r2SCAN+rVV10 gives InGa3As3P (space group Pmn21) a net magnetic moment μ of 0.00 μB per atom.
r²SCAN gives BeSc2S4 (space group Pnma) a cell volume per atom of 19.5 Å³/atom.
LDA gives MoB4 (space group R-3m) a cell volume per atom of 8.0 Å³/atom.
r²SCAN predicts that Hf8C2O(110) surface (space group C2/m) has a surface energy γ of 2.09 J m⁻².
r²SCAN gives Mg6FeRh3B20 (space group Pm) a maximum on-site magnetic moment of 2.64 μ_B, a saturation magnetization of 0.14 T, an absolute DOS spin polarization at E_F of 32 % and an energy of the lowest non-ferromagnetic order relative to the ferromagnetic state of 14 meV per magnetic atom.
HSE gives K2MgS2 (space group Ibam) a calculated minimum direct energy gap of 4.12 eV, a crystallographic density D_x of 1.99 g/cm3 and a decomposition energy ΔE_d (compound minus competing phases) of -36 meV atom⁻¹.
r2SCAN+rVV10 gives AgSO3 (space group P321) a net magnetic moment μ of 0.00 μB per atom.
r2SCAN+rVV10 gives Zn2SbN3 (space group C2/m) a crystallographic density D_x of 7.64 g/cm3, a decomposition energy ΔE_d (compound minus competing phases) of 214 meV atom⁻¹ and a cohesive energy per atom of 3.27 eV atom⁻¹.
HSE predicts that VGa2Al (space group I-4m2) has a calculated energy gap of 0.00 eV.
r²SCAN gives CoNiGaSnGe (space group P3m1) a net magnetic moment μ of 0.00 μB per atom.
r2SCAN+rVV10 gives orthorhombic BaZn2As2 a formation energy per atom of -0.85 eV atom⁻¹.
r2SCAN+rVV10 predicts that Si2TeSe3 (space group P42nm) has a crystallographic density D_x of 4.41 g/cm3, a decomposition energy ΔE_d (compound minus competing phases) of 73 meV atom⁻¹ and a cohesive energy per atom of 3.70 eV atom⁻¹.
r²SCAN predicts that BeZnP4 (space group P21/c) has a bulk modulus K of 82 GPa.
r²SCAN gives CsRe12Si10Sb2 (space group P4/mmm) a crystallographic density D_x of 11.74 g/cm3, a decomposition energy ΔE_d (compound minus competing phases) of 257 meV atom⁻¹, a cohesive energy per atom of 5.80 eV atom⁻¹ and a D(E_F) of 0.61 per eV per atom.
r2SCAN+rVV10 predicts that TlIn2(BO3)3 (space group C2/c) has a crystallographic density D_x of 6.30 g/cm3, a decomposition energy ΔE_d (compound minus competing phases) of 0 meV atom⁻¹ and a cohesive energy per atom of 5.59 eV atom⁻¹.
r2SCAN+rVV10 gives La3BiN (space group Cmcm) a crystallographic density D_x of 7.36 g/cm3, a decomposition energy ΔE_d (compound minus competing phases) of 63 meV atom⁻¹, a cohesive energy per atom of 5.16 eV atom⁻¹ and a D(E_F) of 0.51 per eV per atom.
r²SCAN gives Ti2TaPbC2Sb (space group P21/m) a formation energy per atom of -0.67 eV atom⁻¹.
r2SCAN+rVV10 predicts that (N2Se2S)(CF3SO3) (space group P21/c) has a cell volume per atom of 15.2 Å³/atom. In experiments on it, the volume is 15.96 Å³/atom (diffraction).
r²SCAN predicts that Li3MgScZrN4 (space group Cm) has a G-modulus of 113 GPa and a Young's modulus of 267 GPa.
r²SCAN gives Ni3Zn (space group Pm-3m) a maximum on-site magnetic moment of 0.54 μ_B, a saturation magnetization of 0.39 T, an absolute DOS spin polarization at E_F of 57 % and an energy of the lowest non-ferromagnetic order relative to the ferromagnetic state of 49.4 meV per magnetic atom.
r²SCAN gives Ti5CoSb2 (space group I4/mcm) a net magnetic moment μ of 0.34 μB per atom.
RPBE predicts that ScHfTi2N4(01-18) surface (space group R3m) has a hydrogen adsorption energy calculated with the RPBE functional of -0.30 eV.
r²SCAN predicts that Hf12CdPbGe4C6 (space group P-6) has a formation energy per atom of -0.82 eV atom⁻¹.
r²SCAN gives ThCoGe2(131) surface (space group Cmcm) (spin polarisation off) a surface energy γ of 1.26 J m⁻².
r2SCAN+rVV10 predicts that Zn2NiRe2TeO14 (space group P-31c) has a bulk modulus K of 63 GPa.
r2SCAN+U predicts that Tl2Ti2O7 (space group Fd-3m) has a G-modulus of 45 GPa and a Young's modulus of 124 GPa.
r²SCAN predicts that a neutral Ba-site vacancy (VBa) in BaPtSi3 (space group I4mm) has a ΔM_tot per vacancy of 0.00 μ_B.
r²SCAN gives ZnSc3Ga5TiO15(100) surface (space group C2/m) an E_ads(H2O) of -0.70 eV.
r²SCAN gives V3Se3S (space group P21/m) a formation energy per atom of -1.05 eV atom⁻¹.
RPBE predicts that the (100) surface of FeRuSi2 (space group P21) has a hydrogen adsorption energy calculated with the RPBE functional of -0.30 eV.
r²SCAN gives Zr5CTe3 (space group P63/mcm) (spin polarisation off) a crystallographic density D_x of 7.76 g/cm3, a cohesive energy per atom of 5.54 eV atom⁻¹ and a D(E_F) of 0.495 per eV per atom.
r2SCAN+rVV10 gives Sc4Bi3Sb (space group Pm-3m) a crystallographic density D_x of 7.31 g/cm3, a decomposition energy ΔE_d (compound minus competing phases) of 7 meV atom⁻¹, a cohesive energy per atom of 4.33 eV atom⁻¹ and a D(E_F) of 0.16 per eV per atom.